Computed values

1. ordered SnSe₁.₅Te₀.₅, sheet, with the lattice vectors of W₂Se₃Te: DFT (PBE) mean distance to the nearest neighbour 2.692 Å, height between the outermost atoms 5.215 Å, mean distance from the Sn site to its 6 nearest neighbours 3.045 Å
2. Ni4PbP10 (R3m): DFT (PBE) largest spin moment on one atom 0.000 μB
3. ordered W₀.₅Mo₀.₅SeTe (P3m1, trigonal): DFT-LDA (remark: doubtful: it includes the strain energy of another functional's geometry) formation energy -0.40 eV/atom
4. Sr2ZrHfO6 (P4mm): DFT (PBE) density 6.234 g/cm³, mean distance to the nearest neighbour 2.197 Å, lattice constant a 4.150 Å, lattice constant c 8.365 Å, shortest distance from Zr to another atom 2.048 Å
5. europium cobalt nickel arsenide Eu₂Co₃Ni₉As₇ (P-6, hexagonal): PBE+U lattice constant a 9.462 Å, lattice constant c 3.824 Å
6. scandium indium aluminum nitride ScInAlN₃ (C2/m, monoclinic): WC calculated band gap 2.14 eV
7. D022 tantalum trialuminide, ε_[110] = -2%, uniaxial: DFT-LDA volume 14.9 Å³/atom [experimental value: unstrained TaAl3 (I4/mmm): volume = 15.75 Å³/atom (293 K, diffraction)]
8. strontium tin nitride SrSnN₂ (P4/nmm, tetragonal), with the lattice vectors of SrTiN₂: DFT (PBE) mean distance to the nearest neighbour 2.075 Å, mean distance from the Sn site to its 5 nearest neighbours 2.090 Å
9. TaNbSe5 (Pmm2): HSE06@PBE calculated band gap 1.44 eV
10. Ca2TiSnO6 (Pmm2), at 8 GPa: rigid-ion Morse (force field) (remark: doubtful) volume 11.7 Å³/atom
11. molybdenum nickel silicide MoNiSi₂ (P4/mmm, tetragonal): MACE-MPA-0 (machine-learned potential) volume 12.6 Å³/atom
12. vanadium palladium germanide VPdGe (P4/nmm, tetragonal): r2SCAN+rVV10 calculated band gap 0.00 eV